{"formula": "ordered Ge1.5Si1.5C", "sg": "P3m1, #156", "case": "neutral point defect v_Ge (next to 1 C), supercell size: 32 atoms", "xc": "LDA", "density of states within about 0.4 eV of the Fermi energy [states/eV per atom]": 0.152}
{"formula": "In", "case": "(0001) film, about 14 Å thick, with Al for the outermost In", "xc": "LDA", "work function φ [eV]": 4.3}
{"formula": "ordered SnS1.5Se0.5", "sg": "Cm, #8", "case": "freestanding sheet, 3-layer slab", "xc": "r2SCAN+D3(BJ)-ATM", "remark": "doubtful", "effective mass of electrons [m_e]": 0.38}
{"formula": "AlPS4", "sg": "I-4", "case": "(100) surface, 5.5 Å film", "xc": "LDA", "calculated band gap [eV]": 2.7}
{"formula": "VSnSe4", "sg": "P2/m", "case": "sheet, 2 layers", "xc": "r2SCAN", "calculated band gap [eV]": 0.0}
{"formula": "3R-MoSSe", "sg": "R3m", "xc": "LDA", "effective mass of electrons [m_e]": 0.58}
{"formula": "rubidium palladium selenide (Rb2Pd3Se4)", "sg": "Fddd, #70", "case": "(010) surface plane, film thickness 8.3 Å", "xc": "PBEsol", "work function φ [eV]": 4.4}
{"formula": "indium sulfide (InS)", "sg": "P63/mmc, #194", "case": "freestanding sheet, 3-layer slab", "xc": "r2SCAN+D3(BJ)", "effective mass of electrons [m_e]": 0.22}
{"formula": "GaAlAsSb", "sg": "R3m, #160", "case": "neutral point defect v_Al, 28-atom supercell, elemental reference states", "xc": "PET-MAD-S 1.6 (machine-learned potential)", "formation energy E_f [eV]": 3.4}
{"formula": "lead bromide (PbBr2)", "sg": "Cmce, #64", "xc": "HSE06@PBE", "remark": "doubtful: a label or description may not fit the structure that was computed", "calculated band gap [eV]": 3.3, "expt.": "PbBr2 (Pnma): optical gap 3.97 eV (8 K, polarized reflectance)"}
{"formula": "SnGeSi", "sg": "C2/m", "xc": "PBEsol", "smallest separation between two non-hydrogen atoms [Å]": 2.348}
{"formula": "PbTiCl6", "sg": "R3", "case": "sheet, 2 layers", "xc": "LDA", "hole effective mass mh* harmonically averaged over directions [m_e]": 1.569}